DFT results

2H-SiC (P6_3mc), -1.5% biaxial strain parallel to (0001) by HSE06@PBE => calculated Eg (direct) 5.293 eV [lab value: unstrained SiC (3C, F-43m): smallest direct gap 5.8 eV (X5v-X1c critical point transition, assigned with band calculation, reflectivity)]
GaAl2P3 (P3m1) by DFT-PBEsol => lowest optical-branch frequency at the BZ center (negative for an imaginary mode) 78.49 cm⁻¹, lattice thermal conductivity at 300 K, averaged over x, y and z 44.68 W/m-K, lattice thermal conductivity perpendicular to the c axis at 300 K 50.58 W/m-K, c-axis component of the lattice thermal conductivity tensor at 300 K 32.87 W/m-K, directionally averaged lattice thermal conductivity at 300 K without isotope scattering 45.70 W/m-K
antifluorite Li2Se, +1.5% biaxial strain in (001), no Poisson relaxation by PBE+SOC => calculated Eg (direct) 3.329 eV
TiTaW2 (P4/mmm) by LAK => D(E) averaged from about 0.2 eV below to about 0.2 eV above EF 1.218 states/eV per atom, avg. Fermi velocity vF 4.822 10⁵ m/s
zinc-blende ZnS (F-43m), +2.4% biaxial strain parallel to (001) by DFT (LDA) => calculated band-gap energy 1.9 eV [lab value: unstrained ZnS (sphalerite, F-43m): band gap 3.6 eV]
K2Te (Fm-3m) by DFT-PBEsol => V/N 44 Å³/atom [lab value: volume 45.15 Å³/atom (diffraction)]
GaB2N2P (P3m1) by DFT-PBEsol => effective mass of electrons 0.40 m_e
zinc-blende GaSb, 4 GPa by DFT-PBEsol => stiffness matrix element C44 43.24 GPa, VRH Poisson's ratio 0.297, polycrystalline longitudinal sound velocity 4.401 km s⁻¹, polycrystalline transverse sound velocity 2.364 km s⁻¹, θD from the mean sound velocity 262.8 K [lab value: GaSb (F-43m): Debye temperature 269 K (from the low-temperature elastic constants, on a single crystal); GaSb (F-43m) at ambient pressure: longitudinal speed of sound 4.3 km/s, transverse speed of sound 2.52 km/s; GaSb (cubic, F-43m) at ambient pressure: C44 43.22 GPa; GaSb (zincblende, F-43m) at ambient pressure: Poisson's ratio 0.31]
anatase TiO2 (I4_1/amd), +2% biaxial strain parallel to (001) by DFT-PBEsol => mh* (harmonic average over directions) 1.382 m_e, strain energy per atom 7.920 meV/atom, ⟨σ∥⟩ (tension positive) 5.828 GPa [lab value: unstrained TiO2 (anatase, I41/amd): hole mass 0.8 m_e]
VMoC (R3m) by DFT-PBEsol => V/N 11 Å³/atom
ScInAlN3 (P3m1) by SevenNet-0 (machine-learned potential) => compression modulus 177 GPa
MgO (Fm-3m), at 4.5 GPa by DFT-PBEsol => calculated Eg (direct) 4.898 eV [lab value: MgO (Fm-3m) at ambient pressure: band gap 7.8 eV (direct)]